zinc-blende beryllium selenide / DD-r2SCANH with spin-orbit coupling / theoretical band gap: 3.92 eV; vs experimental value: band gap = 4.3 eV (adamantine, 300 K)
Ta2V3Si in P63/mmc / r2SCAN meta-GGA / formation energy: -0.37 eV per atom
rhombohedral Y2Rh3Al in R-3m / r2SCAN+rVV10 / shear modulus: 52 GPa / Young's modulus: 140 GPa
monoclinic Cu3HgTe2 in C2/m / r2SCAN+rVV10 / magnetic moment: 0.00 μB per atom
tetragonal Sr2HfO4 in P42/ncm, In_Sr defect / the study of a defect (r2SCAN, against HSE06's band edges) / defect's formation energy in mid-gap, under the growth that favours it: 1.33 eV / defect's formation energy in mid-gap on its cheapest site, under the growth that favours it: 1.33 eV
Ag2CdSnTe4 in I-4 / r2SCAN+rVV10 / formation energy: -0.23 eV per atom
orthorhombic Y20CrSi11 in Amm2, Cr in dilute solid solution / r2SCAN meta-GGA / heat of solution of the dopant: 1.03 eV / heat of solution of the dopant at saturation: 1.03 eV / change of volume by one atom of the dopant: 6.0 Å³ / binding energy of the dopant with a vacancy: 0.02 eV
alpha-Al2O3 in R-3c, interstitial Na / r2SCAN meta-GGA / volume that one added Na atom takes up: 17.7 Å³ / change of the cell's net moment with one Na atom added: 0.00 μB
cubic Fe3Ni12Ge in Im-3m, (111) face / r2SCAN meta-GGA / adsorption energy of whole H2O in r2SCAN: -0.52 eV
orthorhombic barium orthosilicate in Pnma / r2SCAN meta-GGA / volume: 18.7 Å³ per atom; vs experimental value: volume = 15.84 Å³/atom (diffraction)
rhombohedral AgTaWO6 in R3 / r2SCAN+U / theoretical least direct gap: 2.23 eV
calcite-type gallium borate / Slack's formula on r2SCAN+rVV10's elastic constants / lattice thermal conductivity at 300 K by Slack's formula: 22.5 W/(m K)